rock-salt CdS in Fm-3m
functional: PET-OMat-S (machine-learned potential)
elastic stiffness constant C44: 33.38 GPa
Poisson's ratio νH in the Hill approximation: 0.287
aggregate compressional wave velocity VP: 4.365 km s⁻¹
polycrystalline transverse sound velocity: 2.386 km s⁻¹
Debye temperature from elastic constants: 287.8 K
experimental value: CdS (P63mc): Poisson's ratio 0.38, longitudinal speed of sound 4.5 km/s (300 K); CdS (hexagonal, point group 6mm, P63mc): transverse speed of sound 1800 m/s (single crystal, shear mode); CdS (wurtzite, P63mc): Debye temperature 219 K (0 K)

Ge2Ga2Bi2SeS in Pm
functional: rev-vdW-DF2
mixing enthalpy with respect to P3m1 GeGaBiSe and P3m1 GeGaBiS: -0.940 meV atom⁻¹

TaMo6 intermetallic in I4/mmm
functional: HSE
density of electronic states g(E) within roughly 0.2 eV on either side of the Fermi level: 0.344 states/eV per atom

LiGeBiTe3 in P3m1, (11-20) face, thickness t = 8.5 Å
functional: GGA-PBEsol
theoretical minimum direct band gap: 0.968 eV

Cu4Ge (copper germanide) in I4/m
functional: PET-OMAD-S (machine-learned potential)
elastic stiffness constant C44: 55.38 GPa
Poisson's ratio νH in the Hill approximation: 0.370
aggregate compressional wave velocity VP: 4.473 km s⁻¹
polycrystalline transverse sound velocity: 2.033 km s⁻¹
Debye temperature from elastic constants: 297.8 K

cubic SrTiO3, Ti-site Ir (Ir_Ti), 1 of 8 replaced
functional: PBE0
remark: doubtful
theoretical largest gap near EF: 1.630 eV
experimental value: undoped SrTiO3 (Pm-3m): band gap 3.2 eV (298 K)

MgCdSe2 (magnesium cadmium selenide) in R-3m, (11-20) face, thickness t = 3.9 Å
functional: HSEsol
theoretical minimum direct band gap: 2.112 eV

Pt5CuP in P4/mmm, neutral Pt vacancy (12-fold site), 28-atom cell
functional: GGA-PBEsol
density of electronic states g(E) within roughly 0.4 eV on either side of the Fermi level: 0.682 states/eV per atom

MgZn3O4 (magnesium zinc oxide) in I4/mmm, (100) face, thickness t = 6.4 Å
functional: HISS
theoretical Eg: 3.48 eV
experimental value: MgZn3O4 (alloy, P63mc): band gap 3.83 eV (film, optical absorption)

BaPdS2 (barium palladium sulfide) in Cmcm, (110) face, thickness t = 11.3 Å
functional: AM05
electron affinity (EA): 2.54 eV

Cu2AsO4 in I41/amd, Si substituting for As, 1 in 4
functional: r²SCAN+D3(BJ)
remark: doubtful: it includes the strain energy of another functional's geometry
ΔE_sub: -4.85 eV

TaNb3Zn4 intermetallic in I4mm
functional: r²SCAN+D3(BJ)+SOC
density of electronic states g(E) within roughly 0.4 eV on either side of the Fermi level: 0.780 states/eV per atom
mixing enthalpy with respect to P4/nmm TaZn and P4/nmm NbZn: 0.668 meV atom⁻¹

W3B2 (tungsten boride) in P4/mbm
functional: HSE
remark: doubtful: it includes the strain energy of another functional's geometry
formation energy from the elements: -0.28 eV/atom

Zr3O2 (zirconium oxide) in R-3c
functional: GGA-PBEsol
mean atomic volume: 14.0 Å^3/atom

NaO2Br in P2_1/c, (010) face, thickness t = 17.0 Å
functional: HSE
electron affinity (EA): 1.78 eV

Y2TeS in R3m, (11-20) face, thickness t = 7.9 Å
functional: r²SCAN
work function φ: 3.23 eV